[PBEsol] BaSrFe2O6 (P4/mmm): mean atomic volume = 11.4 Å³ per atom
[r2SCAN] RTP (RbTiPO5): mean atomic volume = 14.0 Å³ per atom [experiment: volume = 14.00 Å³/atom (diffraction)]
[MACE-MPA-0 (machine-learned potential)] CoNiGe2Si2 (R3m, No. 160), pressurized to 2.5 GPa: mean atomic volume = 14.1 Å³ per atom
[r2SCAN] CuAl2PS2 (I-4m2, No. 119): mean atomic volume = 19.0 Å³ per atom